First-principles data

- orthorhombic AgCl₅PdRb₂ (Cmmm): a calculation of effective masses (r2SCAN on HSE06's structure, without spin-orbit coupling) (remark: or more) electron mass in the heaviest direction 50 mₑ, hole mass in the heaviest direction 50 mₑ, greatest mass of either carrier in any direction in r2SCAN 50 mₑ
- orthorhombic AsCdP (I2₁2₁2₁): DFT (r2SCAN) mean mass of the heavier carrier 0.57 mₑ
- triclinic Cl₂O₁₁Te₄Zr₂ (P-1): DD-r2SCANH with spin-orbit coupling theoretical band gap 4.98 eV
- rhombohedral Mg₅Sb₂Si (R-3m): hybrid DFT (HSE06) theoretical band gap 0.64 eV
- monoclinic KMoO₆V (Cc): DFT (PBEsol) net magnetic moment 0.00 μB/atom
- trigonal Li₃S₂ (P-3m1): DFT (r2SCAN) volume 16.8 Å³/atom
- Zr2InN (P63/mmc): DFT (PBEsol) phonon-limited resistivity at 300 K 28.6 μΩ cm
- rhombohedral CsI₄Tl₃ (R-3m): DFT (r2SCAN) theoretical band gap 2.78 eV
- CuAlAsI (Pmm2): DFT (r2SCAN) mean electron effective mass 0.25 m_e
- tetragonal Cu₂Nb₂PSi (P4mm): DFT (PBEsol) net magnetic moment 0.00 μB/atom
- orthorhombic ordered K₀.₅Na₀.₅NO₂ (Pmm2): hybrid DFT (HSE06) theoretical band gap 4.15 eV
- hexagonal I₃RbSc (P6₃/mmc): r2SCAN+rVV10 density 4.43 g/cm³, cohesive energy 3.35 eV/atom, states at Fermi level 0.41 per eV per atom
- B2 AuZn: DFT (r2SCAN) volume 15.6 Å³/atom; vs experiment: volume = 16.23 Å³/atom (diffraction)
- monoclinic B₂LaN₃ (Cm): DFT (r2SCAN) net magnetic moment 0.00 μB/atom
- orthorhombic ClGaTe (Pca2₁): hybrid DFT (HSE06) theoretical least direct gap 3.47 eV
- orthorhombic Li₆O₉Si₂Ti (Cmc2₁), start: r²SCAN: GW (G0W0@r2SCAN) theoretical band gap 7.29 eV